DFT results

PBEsol gives CsCl-type PuSe a lattice constant a of 3.516 Å, a density of 12.34 g/cm³ and a mean distance to the nearest neighbour of 3.045 Å.

r²SCAN predicts that CSi4 (Imm2, no. 44) ((001) biaxial strain, ε = +1.5%) has a lattice constant a of 3.552 Å, a lattice constant b of 17.89 Å, a lattice constant c of 4.990 Å, a density of 2.604 g/cm³, a mean distance to the nearest neighbour of 2.063 Å and a shortest distance from C to its first shell of neighbours of 1.921 Å.

HSE06 predicts that Ca2Al2SiGeO8F2 (C2, no. 5) has a lattice constant a of 6.531 Å, a lattice constant b of 8.591 Å, a lattice constant c of 7.033 Å, a density of 3.733 g/cm³, a mean distance to the nearest neighbour of 1.805 Å and a β of the conventional cell of 115.4 °.

PBEsol gives Co3Pd intermetallic (Imm2, no. 44) a lattice constant a of 2.568 Å, a lattice constant b of 8.191 Å, a lattice constant c of 4.396 Å, a density of 10.17 g/cm³ and a mean distance to the nearest neighbour of 2.481 Å.

r²SCAN gives the silver selenide AgSe (I4/m, no. 87) a lattice constant a of 8.719 Å, a lattice constant c of 5.229 Å, a density of 6.244 g/cm³, a mean distance to the nearest neighbour of 2.549 Å, a shortest distance from Ag to its first shell of neighbours of 2.549 Å and a longest distance from Ag to its first shell of neighbours of 2.666 Å.

r²SCAN gives Nb3FeCu intermetallic (Fmmm, no. 69) ((001) biaxial strain, ε = -1.5%) a lattice constant a of 5.191 Å, a lattice constant b of 8.376 Å, a lattice constant c of 14.47 Å, a density of 8.408 g/cm³, a mean distance to the nearest neighbour of 2.458 Å and a shortest distance from Nb to its first shell of neighbours of 2.492 Å.

r²SCAN predicts that Pb2Hg3S2Te3 (Imm2) (at 6 GPa) has a lattice constant a of 4.184 Å, a lattice constant b of 5.842 Å, a lattice constant c of 20.71 Å, a density of 9.600 g/cm³, a mean distance to the nearest neighbour of 2.845 Å and a mean distance from the Pb site to its 6 nearest neighbours of 3.015 Å.

r²SCAN gives MgIrSn2 (Cmcm) (+3% uniaxial strain along [001]) a lattice constant a of 4.042 Å, a lattice constant b of 9.781 Å, a lattice constant c of 8.361 Å, a density of 9.121 g/cm³, a mean distance to the nearest neighbour of 2.756 Å and a shortest distance from Ir to its first shell of neighbours of 2.738 Å.

HSE06+D3 predicts that the gallium hydride Ga5H9 (I4mm, no. 107) (pressure: 2 GPa) has a lattice constant a of 8.315 Å, a density of 3.018 g/cm³, a mean distance to the nearest neighbour of 1.590 Å, a shortest distance from Ga to its first shell of neighbours of 1.503 Å, a longest distance from Ga to its first shell of neighbours of 1.526 Å and a change in volume of -19.04 %.

r²SCAN gives Ta8Zn intermetallic (I4/mmm, no. 139) a lattice constant a of 9.647 Å, a lattice constant c of 3.428 Å, a density of 15.75 g/cm³ and a mean distance to the nearest neighbour of 2.835 Å.

As measured, C10H10Ru (Pnma) has a = 7.108, b = 8.974, c = 12.782 Å (292 K, diffraction, on the paper's own axes). HSE06+D3 predicts that alpha-ruthenocene (C10H10Ru) has a lattice constant a of 7.066 Å, a lattice constant b of 8.868 Å, a lattice constant c of 12.79 Å, a density of 1.917 g/cm³, a mean distance to the nearest neighbour of 1.131 Å and a shortest distance from Ru to its first shell of neighbours of 2.171 Å.

HSE06+D3 predicts that the tin bismuth selenide SnBiSe3 (R-3, no. 148) ((0001) biaxial strain, ε = -0.8%) has a lattice constant a of 6.968 Å, a lattice constant c of 21.15 Å, a density of 6.327 g/cm³, a mean distance to the nearest neighbour of 2.624 Å, a shortest distance from Bi to its first shell of neighbours of 2.947 Å and a longest distance from Bi to its first shell of neighbours of 2.995 Å.

r²SCAN predicts that CeIrAl4Ga2 intermetallic (P4/mmm, no. 123) has a lattice constant a of 4.221 Å, a lattice constant c of 8.201 Å, a density of 6.590 g/cm³, a mean distance to the nearest neighbour of 2.567 Å, a shortest distance from Ce to its first shell of neighbours of 3.212 Å and a longest distance from Ce to its first shell of neighbours of 3.453 Å.

When KNbO3 (perovskite, Amm2) is measured, a = 4.007 Å (on the paper's own axes). When KNbO3 (rhombic, Amm2) at ambient pressure is measured, the density is 4.64 g/cm³. HSE06 predicts that the potassium niobium oxide KNbO3 (Amm2, no. 38) (pressure: 5 GPa) has a lattice constant a of 3.929 Å, a lattice constant b of 5.625 Å, a lattice constant c of 5.643 Å, a density of 4.793 g/cm³, a mean distance to the nearest neighbour of 2.060 Å and a shortest distance from Nb to its first shell of neighbours of 1.869 Å.

r²SCAN predicts that Ti5In2 intermetallic (C2/m, no. 12) has a lattice constant a of 9.835 Å, a lattice constant b of 3.902 Å, a lattice constant c of 6.681 Å, a density of 6.110 g/cm³, a mean distance to the nearest neighbour of 2.844 Å and a β of the conventional cell of 96.13 °.

PBEsol gives Hf8FeCoZn2 (I4/mmm) a lattice constant a of 4.460 Å, a lattice constant c of 21.73 Å, a density of 12.86 g/cm³ and a mean distance to the nearest neighbour of 2.794 Å.

r²SCAN gives the yttrium palladium antimonide YPd6Sb (P4/mmm, no. 123) (uniaxial strain ∥ [001]: -1.2%) a lattice constant a of 5.737 Å, a lattice constant c of 4.048 Å, a density of 10.59 g/cm³, a mean distance to the nearest neighbour of 2.847 Å, a shortest distance from Y to its first shell of neighbours of 2.868 Å and a longest distance from Y to its first shell of neighbours of 2.883 Å.

r2SCAN+D3(BJ) gives O3-CoO2 a lattice constant a of 2.781 Å, a lattice constant c of 13.11 Å, a density of 5.159 g/cm³ and a mean distance to the nearest neighbour of 1.856 Å.

PBEsol predicts that the lithium cadmium gallium selenide LiCd2GaSe4 (I-4, no. 82) has a lattice constant a of 5.867 Å, a lattice constant c of 11.80 Å, a density of 5.048 g/cm³ and a mean distance to the nearest neighbour of 2.484 Å.

Experimentally, BaBiO3 (orthorhombic) has a density of 7.88 g/cm³. PBEsol gives the barium bismuth oxide BaBiO3 (Pm-3m, no. 221) a lattice constant a of 4.364 Å and a density of 7.877 g/cm³.

HSE06 gives Cu2ZnSiS2Se2 (Fmm2, no. 42) (pressure: 12 GPa) a lattice constant a of 7.240 Å, a lattice constant b of 7.418 Å, a lattice constant c of 10.43 Å, a density of 5.249 g/cm³, a mean distance to the nearest neighbour of 2.177 Å and a shortest distance from Zn to its first shell of neighbours of 2.288 Å.

r²SCAN predicts that Sr7In3O2 (Cmmm) (-2% uniaxial strain along [100]) has a lattice constant a of 5.027 Å, a lattice constant b of 25.60 Å, a lattice constant c of 5.298 Å, a density of 4.820 g/cm³, a mean distance to the nearest neighbour of 2.769 Å and a shortest distance from In to its first shell of neighbours of 3.285 Å.

r²SCAN gives AgCu4NiSn2 intermetallic (Pmm2, no. 25) a lattice constant a of 4.343 Å, a lattice constant b of 5.604 Å, a lattice constant c of 4.803 Å, a density of 9.348 g/cm³ and a mean distance to the nearest neighbour of 2.609 Å.

r²SCAN predicts that Ta5VPt2 intermetallic (P-4m2, no. 115) has a lattice constant a of 5.141 Å, a lattice constant c of 5.081 Å, a density of 16.65 g/cm³ and a mean distance to the nearest neighbour of 2.628 Å.